First-principles data

Experimentally, FeNi3 (Pm-3m) has a saturation moment per atom of 1.183 μB (magnetic induction). At the r2SCAN+rVV10 level, L12 FeNi₃ (Pm3̄m) shows a net spin moment of 1.30 μB per atom.
In the lab, unstrained TiO2 (P42/mnm) shows a volume of 10.38 Å³/atom (diffraction). According to Buckingham (force field), TiO2 (P3121) (+1.6% uniaxial strain along [1-100]) (remark: doubtful) has an average volume per atom of 21.5 Å³ per atom.
According to revTPSS, Ba₂Ta₂O₇ (barium tantalum oxide) (Fd3̄m) has an orientationally averaged effective hole mass (harmonic average) of 1.083 m₀.
Experimentally, unstrained HfO2 (P21/c) has a volume of 11.53 Å³/atom (diffraction). At the WC level, HfO2 (P42/nmc) (-1% biaxial strain in the (110) plane) shows an average volume per atom of 10.7 Å³ per atom.
At the LDA level, IrMn (P4/mmm) (+3% uniaxial strain along [110], other dimensions held) (remark: doubtful) shows a highest spin moment of any atom of 0.914 Bohr magnetons and a strain energy per atom of 17.49 meV atom⁻¹.
According to PET-OMat-S (machine-learned potential), cubic PbCsBr₃ (Pm3̄m) (sheared by +0.75% between the [001] and [110] axes) has a strain energy per atom of 0.033 meV atom⁻¹ and a stress in shear of 0.032 GPa.
According to GGA-PBEsol, Ag2InAlSe4 (Fmm2) has a D_calc of 5.455 g/cm³ and a mean distance to the closest neighbouring atom of 2.487 Å.
When PtCo (phase not stated) is measured, the density is 15.7 g/cm³ (X-ray density). At the GGA-PBE level, L11 PtCo shows a D_calc of 15.50 g/cm³, a mean distance to the closest neighbouring atom of 2.659 Å, an a-axis lattice constant of 2.701 Å, a unit-cell edge length c of 12.92 Å and an average distance from the Co site to its 12 nearest neighbors of 2.680 Å.
According to PBE+U, SnV₃O₇ (tin vanadium oxide) (P2₁/m) has an a-axis lattice constant of 6.525 Å, a b of 3.827 Å, a unit-cell edge length c of 10.90 Å and a lattice parameter β (conventional cell) of 98.30 degrees.
At the GGA-PBEsol level, TiTaNbRu₃ intermetallic (Pmm2) (under an applied pressure of 8 GPa) shows an average volume per atom of 14.6 Å³ per atom.
According to rev-vdW-DF2, Sn₂Si₆C₅Ge₃ (P3m1) (sheared by +1.5% between the [11̄00] and [0001] axes) has a density of electronic states g(E) within roughly 0.4 eV on either side of the Fermi level of 0.170 states/eV per atom, a strain energy per atom of 0.121 meV atom⁻¹ and a stress in shear of 0.159 GPa.
At the MACE-MPA-0+D3(BJ) (machine-learned potential) level, 1T-SnSe₂ (+1% equibiaxial strain in (0001)) shows a strain energy per atom of 1.822 meV atom⁻¹ and a mean biaxial stress (tension positive) of 1.110 GPa.